Formula, Symmetry, observed, Functional, Result
Yb7Ni4Sn13, #83, -, r2SCAN, 5d-projected electron count per Yb site in the occupied bands 1.9; centroid of the occupied Yb 5d PDOS (EF = 0) -3.54 eV; 4f-projected electron count per Yb site in the occupied bands 13.8; centroid of the occupied Yb 4f PDOS (EF = 0) -0.30 eV; 3d-projected electron count per Ni site in the occupied bands 8.9; centroid of the occupied Ni 3d PDOS (EF = 0) -2.08 eV
CaNiSc4O8, #160, -, r²SCAN+U, effective mass of electrons in the (001) plane 1.6 m0; electron m* (∥ c) 2.0 m0
Ba2GdAg5Se6, C2/m, -, HSE06, computed Eg 1.92 eV
Sr2Pd4InSn3, #115, -, r2SCAN, closest Pd–Sn contact distance 2.66 Å; closest Pd–In contact distance 2.72 Å; closest Sr–Pd contact distance 3.51 Å
RhSbTe, #198, -, r2SCAN, computed Eg 0.53 eV
AcGa3(BO3)4, #155, -, r2SCAN, me* (DOS) 0.55 m0; effective density of states in the conduction band at room temperature 1e+19 cm⁻³; energy offset of the second conduction band from the first 1.74 eV; hole effective mass mp* 3.8 m0; density of states effective mass of holes 4.8 m0; NV (300 K) 2.7e+20 cm⁻³
barium digermanide, #212, -, r2SCAN, 5p-projected electron count per Ba site in the occupied bands 6.0; occupied Ba 5p band center relative to the valence band maximum -14.12 eV; 4s-projected electron count per Ge site in the occupied bands 1.5; occupied Ge 4s band center relative to the valence band maximum -8.64 eV; 4p-projected electron count per Ge site in the occupied bands 3.2; occupied Ge 4p band center relative to the valence band maximum -2.99 eV
Mg2CuN, #63, -, r2SCAN, unscreened intraband plasma energy 4.14 eV; unscreened plasma energy (minimum over polarisation directions) 1.60 eV; lowest bulk plasmon energy 11.43 eV; solar absorptance αs (opaque) 42 %; visible light transmission (VLT) through a 10 nm film 39 %; width of the hyperbolic frequency range 1.51 eV
Ba3Sb4, #43, -, r²SCAN+rVV10, pressure coefficient of the band gap dE_g/dP -48.0 meV/GPa; computed dE_g/d ln V 1.48 eV; computed V(∂Eg^dir/∂V) 1.71 eV; bulk modulus under hydrostatic loading 30.8 GPa
Ti4NbN5, #12, -, r2SCAN, avg. Bader charge (Ti) 1.83 e; avg. Bader charge (Nb) 1.83 e; avg. Bader charge (N) -1.83 e
Sc2Pd3Ga2, #12, -, r2SCAN, wavelength at the reflectance minimum 460 nm; R_min at the reflectivity dip 43 %
LaAg2Zn9, R-3m, -, r2SCAN, 5d-projected electron count per La site in the occupied bands 3.3; centroid of the occupied La 5d PDOS (EF = 0) -2.77 eV; 4f-projected electron count per La site in the occupied bands 0.2; centroid of the occupied La 4f PDOS (EF = 0) -1.91 eV; 4d-projected electron count per Ag site in the occupied bands 9.9; centroid of the occupied Ag 4d PDOS (EF = 0) -4.95 eV
Ti2Ni, I4/mmm, Ti2Ni (Fd-3m): formation enthalpy = -20 kcal/mol (298 K), r2SCAN, formation energy per atom -0.28 eV per atom
NaTlCaCl4, #74, -, r²SCAN+rVV10, volume 29.0 Å³ per atom
SrIrCu2, #166, -, r2SCAN, perceptual lightness L* 76; CIE 1976 a* coordinate -1; color parameter b* -3; C* value in CIELAB color space 3
Ca4BiPO, #107, -, r²SCAN shifted to the HSE06 gap, computed absorption onset relative to the band gap 0.16 eV; direct absorption edge (α = 10 μm⁻¹) 2.65 eV; direct contribution to the absorption coefficient at 589 nm 5.0 per μm; ideal solar cell efficiency for a 0.5 μm thick absorber with direct absorption only 22.1 %
YbBeF4, #14, -, r²SCAN shifted to the HSE06 gap, RI (long-wavelength limit) 1.51; electronic contribution to the dielectric constant 2.29; refractive index at 589 nm 1.53; long-wavelength birefringence 0.007; optical anisotropy Δn (589 nm) 0.008; Abbe value 43
K2Zn6O7, #136, -, r2SCAN, me* 0.29 m0
KBa2Br5, #71, -, r²SCAN+rVV10, energy offset between the first and second valence bands 0.13 eV
Ca2N, R-3m, -, r²SCAN+rVV10, electronic DOS at the Fermi energy 0.27 per eV per atom
Sc3AgGa5, #189, -, r2SCAN, real relative permittivity (n² − k²) at 633 nm 5.3; dielectric loss factor ε″ at 633 nm wavelength 29
MgNiGe3, Cmmm, -, r2SCAN, unscreened intraband plasma energy 4.88 eV; unscreened plasma energy (minimum over polarisation directions) 2.58 eV; lowest bulk plasmon energy 16.26 eV; solar absorptance αs (opaque) 39 %; visible light transmission (VLT) through a 10 nm film 21 %; width of the hyperbolic frequency range 0.00 eV
Yb2CdSb2, #36, "volume = 28.87 Å³/atom (120 K, diffraction)", r²SCAN+rVV10, volume 27.7 Å³ per atom
Rb2Li2ZrS4, C2/m, -, r²SCAN shifted to the HSE06 gap, refractive index nc at 589 nm 2.26; refractive index at 589 nm normal to the bc plane 2.43; refractive index n along [010] at λ = 589 nm 2.52